Computed values

Ru2NiLa6 (space group C2/m, monoclinic)
functional: r2SCAN
field gradient Vzz (Ni): -2.01 ×10²¹ V/m²
field gradient's asymmetry (Ni): 0.52
quadrupole coupling size (Ni): 7.87 MHz
highest NQR line (Ni): 4.11 MHz
field gradient Vzz (Ru): -4.44 ×10²¹ V/m²
field gradient's asymmetry (Ru): 0.48

HfLa4As5 (space group I4, tetragonal)
functional: r²SCAN+rVV10
states at the Fermi level: 0.23 per eV per atom

YCuZn6 (space group R-3m)
functional: r2SCAN
computed band gap: 0.00 eV

Mg2Ba2GeSi (space group P4mm, tetragonal)
functional: r2SCAN
resistivity times mean free path along worst axis: 285 ×10⁻¹⁶ Ω m²

Li6FeH8 (space group Fm-3m)
functional: r2SCAN
distance to the next valence band: 0.08 eV

ZrCa6S8 (space group Fm-3m, cubic)
functional: r²SCAN+SOC
valence split off energy: 0.098 eV
valence spin splitting: 0.00 meV
valence spin splitting coefficient α: 0.00 eV Å
conduction split off energy: 0.038 eV
conduction spin splitting: 0.00 meV

K2PtCl6-type Rb2TeCl6
functional: r²SCAN+rVV10
energy above hull: 0.0 meV/atom
cohesive energy: 2.90 eV/atom
density: 3.25 g/cm³
formation energy with spin-orbit coupling: -1.551 eV/atom
measured: density 3.144 g/cm³ (K2PtCl6 type, 298 K, under toluene, pycnometry), formation enthalpy -1231 kJ/mol (powder, 298 K, solution calorimetry in hydrochloric acid)

Mg3Ba2F10 (space group C2/m, monoclinic)
functional: r2SCAN
electron effective mass: 0.53 m_e

ZrEuSi3O9 (space group P-6c2, hexagonal)
functional: r2SCAN
quadrupole coupling size (Zr): 3.26 MHz
highest NQR line (Zr): 0.977 MHz
field gradient Vzz (Si): 2.31 ×10²¹ V/m²
field gradient's asymmetry (Si): 0.57

kullerudite (NiSe2)
functional: r2SCAN
mean Bader charge (Ni): 0.62 e
mean Bader charge (Se): -0.31 e

MnNiPd6 (space group P4/mmm)
functional: r2SCAN
magnetic moment: 0.90 μB/atom

ZrHfSr2O6 (space group Fm-3m, cubic)
functional: r2SCAN
distance to the next valence band: 0.00 eV

In3ZnMg2 (space group Cm, monoclinic)
functional: r2SCAN
elastic constant (C46): -3.4 GPa

LaMgSn (space group P63/mmc)
functional: r2SCAN
unscreened plasma energy of free electrons: 2.97 eV
least unscreened plasma energy over polarisations: 2.62 eV
lowest plasmon: 12.59 eV
sunlight absorbed by an opaque piece: 48 %
daylight through a 10 nm film: 32 %
width of hyperbolic range: 0.00 eV

C15H16INO (space group P-1, triclinic)
functional: HSE06
computed least direct gap: 2.47 eV
computed band gap with spin-orbit coupling: 2.25 eV
computed least direct gap with spin-orbit coupling: 2.28 eV

Ni2AsP (space group P21/c, monoclinic)
functional: r2SCAN
electrons per atom (filled shells, P 3p): 3.6
band centre from the Fermi level (filled shells, P 3p): -4.78 eV